compound	symmetry	system	theory	remark	result	observed
triclinic Mg1 O3 Zn2	P1	neutral O vacancy (site 2 of 6), 24-atom supercell	HSE06@PBE	-	calculated largest gap near E_F 2.219 eV; calculated occupied-unoccupied gap 2.219 eV	Mg1 O3 Zn2 (alloy, P63mc): band gap 3.99 eV (film, optical transmission)
GaPO4	I-4	As substituting for P, 1 in 5	HSE06@PBE	-	calculated largest gap near E_F 6.041 eV; calculated occupied-unoccupied gap 6.041 eV	undoped GaPO4 (P3121): band gap 7.1 eV
trigonal Cd1 Hg5 S6	P31m	-	r²SCAN	-	formation energy from the elements -0.33 eV per atom	-
hexagonal Fe3 Ga1 Zr2	P6₃/mmc	substitutional Zn impurity at the Ga site, 1-in-6 replacement	r²SCAN	-	electronic density of states near the Fermi level (within about 0.4 eV) 0.654 states/eV per atom; spin polarisation of the electronic states near the Fermi level -12.92 %; total spin magnetic moment of the cell 23.32 Bohr magnetons; maximum atom-resolved spin moment 2.045 Bohr magnetons	-
trigonal Hf1 S1 Se1	P3m1	2D slab, 1 monolayer	LDA	doubtful	electron affinity (EA) 5.24 eV	-
orthorhombic Ge3 Pt2 (001)	Pnma	9.3 Å thick	GGA-PBEsol	-	specific surface energy 1.37 J/m²	-
HfTi2N3	P-3m1	O substituting for N (site 1 of 4), 16.7% O	PW91	-	electronic density of states near the Fermi level (within about 0.4 eV) 0.412 states/eV per atom	-
tetragonal hafnium carbide	I4/mmm	neutral Hf vacancy, Hf-rich chemical potentials, 32 atoms per supercell, biaxial ε_∥ = +1% in (001)	optB86b-vdW	doubtful: it includes the strain energy of another functional's geometry	defect formation energy 9.31 eV	-
Ga5AlAs6	P3m1	Ge substituting for Ga (site 1 of 5), 1 in 15	RPBE	doubtful: it includes the strain energy of another functional's geometry	substitution energy 1.10 eV	-
orthorhombic Ag3 Au2 Cu1 In2	Pmm2	-	r2SCAN+rVV10	doubtful: it includes the strain energy of another functional's geometry	mixing energy relative to Ag₃Cu₃In₂ and Ag₃Au₃In₂ in the Pmm2 structure -16.33 meV/atom	-
lautite (CuAsS)	-	(100) surface, 17.1 Å thick	r²SCAN	doubtful: it includes the strain energy of another functional's geometry	specific surface energy 0.44 J/m²	-
orthorhombic C3 Ta2 V1	Immm	-	GGA-PBEsol	-	lattice constant a 3.083 angstrom; b 4.366 angstrom; c-axis length 9.232 angstrom; density 12.00 g/cm^3; average nearest-neighbour interatomic distance 2.158 angstrom; shortest interatomic distance 2.148 angstrom	-
rhombohedral As1 In2 P1	R3m	neutral In vacancy (next to 1 As and 3 P), 28-atom cell, μ_i = μ_i(pure element)	GGA-PBEsol	doubtful: it includes the strain energy of another functional's geometry	defect formation energy 4.33 eV	-
tetragonal C2 N1 Ta1 Zr2	I4/mmm	-	LDA (VWN)	-	electronic density of states near the Fermi level (within about 0.2 eV) 0.291 states/eV per atom	-
trigonal Al3 As8 Ga5	P3m1	neutral Ga on the Al site (site 3 of 3), 48-atom cell, μ_i = μ_i(pure element)	GGA-PBEsol	doubtful: it includes the strain energy of another functional's geometry	defect formation energy 0.28 eV	-
rutile-type tungsten dioxide (100)	-	9.9 Å thick	BLYP	-	electronic density of states near the Fermi level (within about 0.2 eV) 0.380 states/eV per atom	-